Computed values

CaLaMgTaO6 [P21] / r2SCAN / energy to sulfide it with H2S: -0.14 eV per H₂S
Zn2GeO4 [I-42d], no spin / r2SCAN+U / computed least direct gap: 2.57 eV; vs experiment: Zn2GeO4 (R-3): band gap 4.68 eV
tetragonal Zr$_2$Fe$_2$Sn [P4/mbm, no. 127], double counting: fixed, bands: r2scan, kelvin: 600 / r2SCAN+DMFT at 600 K with a fixed double counting / magnetic ions' share of the states at the poorer edge of the gap by DMFT, taken as 0 if there is no gap or a wide band sets it: 0.00 %
Ba2ScCrN4 [C2/m] / r2SCAN / volume: 17.7 Å³/atom
NaLiCuOF2 [P-1] / r2SCAN / volume: 10.2 Å³/atom
monoclinic YSc(BO$_3$)$_2$ [C2, no. 5] / r2SCAN / bulk modulus: 136 GPa
orthorhombic Na$_4$WSe$_4$S [P2$_1$2$_1$2$_1$, no. 19], spin-unpolarized / r2SCAN / density: 3.81 g/cm³ / cohesive energy: 3.45 eV/atom
Cu3Be2O5 [P-4m2] / r2SCAN+U / shear modulus: 43 GPa / Young's modulus: 120 GPa
orthorhombic YCo$_4$Al [Cmmm, no. 65] / r2SCAN / net magnetic moment: 0.00 μB/atom; vs experiment: YCo4Al (alloy, P6/mmm): saturation moment per atom 0.7 μB (4 K, magnetisation to 9 T)
trigonal VSe$_2$(0001) slab [P$\bar{3}$m1, no. 164] / LDA / work function: 5.28 eV; vs experiment: VSe2 (P-3m1): work function 5 eV (film, 1 layer, 300 K, synchrotron photoemission)
Sc2Ge3N6 [P21/m], no spin / r2SCAN / formation energy: -0.83 eV/atom
FeSe [P2/c] / r2SCAN+rVV10 / volume: 21.4 Å³/atom; vs experiment: FeSe (P4/nmm): volume 19.66 Å³/atom (295 K, diffraction)
orthorhombic BaTe [Cmcm, no. 63] / r2SCAN+rVV10 / volume: 40.2 Å³/atom; vs experiment: BaTe (Fm-3m): volume 42.62 Å³/atom (diffraction)
ScSb3Te6 [P-3m1] / r2SCAN+rVV10 / net magnetic moment: 0.00 μB/atom
YMo2Mn [P4/nmm] / r2SCAN / net magnetic moment: 0.41 μB/atom
orthorhombic SrCrSnAs$_2$ [Pbcm, no. 57] / r2SCAN / density: 5.50 g/cm³ / energy above competing phases: 45 meV/atom / cohesive energy: 3.51 eV/atom / states at Fermi level: 0.27 per eV per atom
CuGaAl4O8 [F-43m] / r2SCAN / formation energy: -2.72 eV/atom
monoclinic GaTe$_2$O$_4$F$_3$ [Pc, no. 7] / HSE06+D3 / volume: 15.9 Å³/atom
monoclinic HfZr$_2$C [Cm, no. 8], spin-unpolarized / r2SCAN / volume: 18.5 Å³/atom
rhombohedral BiUO$_4$(11$\bar{2}$0) slab [R$\bar{3}$m, no. 166] / r2SCAN / surface energy: 0.78 J/m2
TcAs4 [P-1], (1-11) surface / r2SCAN / surface energy: 0.89 J/m2
hexagonal ScFe$_3$Si$_2$ [P6/mmm, no. 191] / r2SCAN / bulk modulus: 151 GPa
rhombohedral CaLuAgTe$_3$ [R3m, no. 160] / r2SCAN+rVV10 / bulk modulus: 47 GPa
Y3O3TeCl [R3m] / r2SCAN+rVV10 / formation energy: -3.32 eV/atom